Simulation summary

Task: estimate the r2SCAN meta-GGA result for the (010) BaMnF₄ surface in Cmc2₁ (22.6-Å-thick slab) (remark: not the ground state).
Answer: net moment 0.83 μB per atom

Q: What does DFT (PBEsol) give for MgYCo₂Cu₂ in Imm2?
A: The net moment is 0.26 μB per atom.

Task: estimate the HISS result for the (001) CuMnBiSe₃ surface in P2₁/m (16.5-Å-thick slab) (remark: not the ground state).
Answer: net moment 0.83 μB per atom

Q: What does PBEsol+U give for the (0001) CmCl₃ surface in P6₃/m (6.2-Å-thick slab)?
A: The net moment is 1.75 μB per atom.

Task: estimate the rVV10 result for YCuMnTe₃ in Cmcm.
Answer: net moment 0.80 μB per atom

Task: estimate the DFT (PBEsol) result for the (10-10) Mn₅Si surface in P-62m (14.7-Å-thick slab) (remark: doubtful).
Answer: net moment 0.03 μB per atom

Task: estimate the HSE03 result for the (100) Rh₄Ni₃Ge surface in I4/mmm (3.8-Å-thick slab).
Answer: net moment 0.77 μB per atom

Q: What does HSE06+D3(BJ) give for NbVS4 in C2/m?
A: The net moment is 0.33 μB per atom.

Task: estimate the r2SCAN meta-GGA result for Ni₃Pt₃Al₂ in Fmmm.
Answer: net moment 0.23 μB per atom

Task: estimate the DFT-LDA result for the (001) MnFe₂ surface in Fmmm (11.9-Å-thick slab).
Answer: net moment 1.68 μB per atom

Q: What does HISS give for an isolated sheet of Ti₂ZrMoTe₈ in P2/m (number of layers: 1) (remark: not the ground state)?
A: The net moment is 0.22 μB per atom.

Task: estimate the DFT-LDA result for CoCu₂Al₂ in I4/mmm.
Answer: net moment 0.28 μB per atom

Q: What does r2SCAN meta-GGA give for a (100) surface slab of Fe₇Ni₃ (t_film ≈ 13 Å, surface ∥ parent {110}_cubic, outermost Fe → Ru)?
A: The net moment is 2.12 μB per atom.

Task: estimate the r2SCAN+rVV10 result for ReCr2O6 in P42/mnm.
Answer: net moment 0.78 μB per atom

Task: estimate the HSE06 hybrid DFT result for Ba₂LaRuS₃O₃ in Fmm2.
Answer: net moment 0.30 μB per atom

Q: What does HISS give for Ti₄NiGe₃ in I4/mcm?
A: The net moment is 0.52 μB per atom.

Task: estimate the r2SCAN meta-GGA result for a (110) surface slab of Fe₄Ge (ca. 9 Å thick, outermost iron exchanged for molybdenum) (remark: doubtful).
Answer: net moment 1.39 μB per atom

Q: What does DFT (PBEsol) give for the (100) PrCu₂Sn₂ surface in P4/nmm (4.4-Å-thick slab)?
A: The net moment is 0.45 μB per atom.

Q: What does SCAN give for RuCo2Ni2RhAl6 in Pmm2?
A: The net moment is 0.12 μB per atom.

Q: What does DFT (PBEsol) give for IrNi3 in P4/mmm?
A: The net moment is 0.28 μB per atom.

Q: What does rVV10 give for an isolated sheet of HfVS₂TeSe?
A: The net moment is 0.20 μB per atom.

Task: estimate the PBEsol+SOC result for Co₄Pt₄Ni in I4/mmm.
Answer: net moment 0.96 μB per atom

Q: What does HSE06 hybrid DFT give for TaFe₄Cd in F-43m?
A: The net moment is 1.49 μB per atom.

Task: estimate the r2SCAN meta-GGA result for a (110) surface slab of MnNi₂Al₃ (ca. 8 Å thick, outermost aluminum exchanged for zinc).
Answer: net moment 0.64 μB per atom

Task: estimate the DFT-LDA result for RhMnSe₄ in P-1.
Answer: net moment 0.45 μB per atom

Task: estimate the TASK result for the (101) Co₂Fe surface in I4/mcm (8.6-Å-thick slab).
Answer: net moment 2.25 μB per atom

Q: What does r2SCAN meta-GGA give for Cu3Au-type CrPt₃?
A: The net moment is 0.72 μB per atom.
Experimentally, CrPt3 (Pm-3m) has a saturation moment per atom of 0.63 μB (spontaneous magnetization).

Task: estimate the DFT (PBEsol) result for the (010) CrRh₅ surface in Cmmm (11.2-Å-thick slab).
Answer: net moment 0.12 μB per atom

Task: estimate the r2SCAN meta-GGA result for the (001) V₂MnPd₈ surface in C2/m (11.7-Å-thick slab).
Answer: net moment 0.79 μB per atom

Q: What does optPBE-vdW give for Na₂OsRuF₁₂ in C2?
A: The net moment is 0.38 μB per atom.

Task: estimate the HSE06 hybrid DFT result for the (10-10) NiAgCu₄ surface in P-3m1 (4.5-Å-thick slab).
Answer: net moment 0.16 μB per atom

Q: What does r2SCAN meta-GGA give for FeCo₂B in Pnma?
A: The net moment is 1.39 μB per atom.